Computed values

crystal & symmetry & case & theory & remark & result & experiment \\
\hline
BiNbO$_{4}$ (bismuth niobate) & C2/c & - & MACE-MPA-0 (machine-learned potential) & - & lowest optical phonon at the zone centre (negative if imaginary) 70.38 cm⁻¹ & - \\
AlCa$_{3}$O & Pm$\bar{3}$m & - & PBEsol & - & lowest optical phonon at the zone centre (negative if imaginary) 147.7 cm⁻¹; electron-phonon coupling constant λ 0.357; electrons' mean free path at 300 K 4.667 nm & - \\
ordered Sc$_{2}$Se$_{1.5}$S$_{0.5}$Te & C2 & - & PET-MAD-S 1.6 (machine-learned potential) & - & lowest optical phonon at the zone centre (negative if imaginary) 25.69 cm⁻¹ & - \\
VAl$_{3}$O$_{4}$Cl$_{4}$ & Fmm2 & - & rVV10 & - & lowest optical phonon at the zone centre (negative if imaginary) 109.3 cm⁻¹ & - \\
hexagonal lanthanum oxide & P$\bar{3}$m1 & +2.4% biaxial strain in the (10-10) plane & PBEsol & - & lowest optical phonon at the zone centre (negative if imaginary) 99.61 cm⁻¹ & - \\
delafossite PdCoO2 & R-3m & -1.2% biaxial strain in the (0001) plane & PET-MAD-S 1.6 (machine-learned potential) & - & lowest optical phonon at the zone centre (negative if imaginary) 150.8 cm⁻¹ & - \\
AlGa$_{2}$BP$_{4}$ & P$\bar{4}$2m & on the lattice of Ga2AlBAs4 & LDA & - & lowest optical phonon at the zone centre (negative if imaginary) 114.0 cm⁻¹ & - \\
CdK$_{2}$GeTe$_{4}$ & I$\bar{4}$ & - & PBEsol & - & lowest optical phonon at the zone centre (negative if imaginary) 20.89 cm⁻¹ & - \\
ordered Cd$_{0.125}$Zn$_{0.875}$O & P3m1 & - & PBEsol & - & lowest optical phonon at the zone centre (negative if imaginary) 29.31 cm⁻¹; mean lattice thermal conductivity at 300 K 14.80 W/(m K); lattice thermal conductivity across the c axis at 300 K 18.29 W/(m K); lattice thermal conductivity along the c axis at 300 K 7.846 W/(m K); mean lattice thermal conductivity at 300 K with a single isotope of each element 15.91 W/(m K) & - \\
Cu$_{2}$Pt$_{3}$ & R$\bar{3}$m & at 4 GPa & PBEsol & - & lowest optical phonon at the zone centre (negative if imaginary) 48.34 cm⁻¹ & - \\
AuKS$_{2}$ & Pmmm & - & r2SCAN & - & lowest optical phonon at the zone centre (negative if imaginary) 80.84 cm⁻¹; mean lattice thermal conductivity at 300 K 3.051 W/(m K); mean lattice thermal conductivity at 300 K with a single isotope of each element 3.078 W/(m K) & - \\
Ge (germanium) & P2$_{1}$/m & - & PBEsol & - & lowest optical phonon at the zone centre (negative if imaginary) 42.67 cm⁻¹; mean lattice thermal conductivity at 300 K 16.48 W/(m K); mean lattice thermal conductivity at 300 K with a single isotope of each element 17.49 W/(m K) & Ge (Fd-3m): thermal conductivity = 60 W/(m K) (300 K, handbook value) \\
Mn$_{2}$Ge & P6$_{3}$/mmc & +4.5% shear strain between [0001] and [11-20] & r2SCAN & doubtful: two programs disagree under PBEsol & lowest optical phonon at the zone centre (negative if imaginary) 120.2 cm⁻¹ & - \\
Au$_{3}$Al & Pm$\bar{3}$m & - & PET-OMat-S (machine-learned potential) & - & lowest optical phonon at the zone centre (negative if imaginary) 23.72 cm⁻¹ & - \\
Al$_{2}$Ga$_{2}$N$_{3}$As & Cmm2 & - & r2SCAN & - & lowest optical phonon at the zone centre (negative if imaginary) 138.7 cm⁻¹ & - \\
AuTa$_{2}$ & Fmmm & - & PET-OMat-S (machine-learned potential) & - & lowest optical phonon at the zone centre (negative if imaginary) 56.06 cm⁻¹ & - \\
SnTaBa$_{2}$O$_{6}$ & P4/mmm & +1.5% uniaxial strain along [110], other dimensions held & PBEsol & - & lowest optical phonon at the zone centre (negative if imaginary) -70.41 cm⁻¹ & - \\
ordered Ba$_{0.5}$Ca$_{0.5}$N$_{2}$ & C2 & -3% biaxial strain in the (001) plane, other dimensions held & HSE06 & doubtful: the k-mesh, or the interpolation on it, may be too coarse & lowest optical phonon at the zone centre (negative if imaginary) 134.7 cm⁻¹ & - \\
TlAsSe2 & R3m & on the lattice of TlAsTe2 & HSE06 & - & lowest optical phonon at the zone centre (negative if imaginary) -97.51 cm⁻¹ & - \\
ordered Mg$_{0.25}$Cd$_{0.5}$Zn$_{0.25}$Se & R3m & - & PBEsol & - & lowest optical phonon at the zone centre (negative if imaginary) 27.94 cm⁻¹ & - \\
ordered AlTlS$_{0.5}$Se$_{1.5}$ & P3m1 & -3% biaxial strain in the (0001) plane, other dimensions held & PBEsol & - & lowest optical phonon at the zone centre (negative if imaginary) 33.84 cm⁻¹ & - \\
ordered AlAs$_{0.4}$P$_{0.6}$ & R3m & - & PET-OMat-S (machine-learned potential) & - & lowest optical phonon at the zone centre (negative if imaginary) 57.64 cm⁻¹ & - \\
Y4AgGa & P4/mmm & - & PBEsol & - & lowest optical phonon at the zone centre (negative if imaginary) 61.18 cm⁻¹; resistivity from phonons at 300 K (in the basal plane) 103.6 μΩ cm; resistivity from phonons at 300 K (along c) 380.4 μΩ cm; electron-phonon coupling constant λ 1.196; electrons' mean free path at 300 K 1.537 nm & - \\
Nb3WO8 & Pm-3m & +0.8% uniaxial strain along [111] & HSE06 & - & lowest optical phonon at the zone centre (negative if imaginary) -438.9 cm⁻¹ & - \\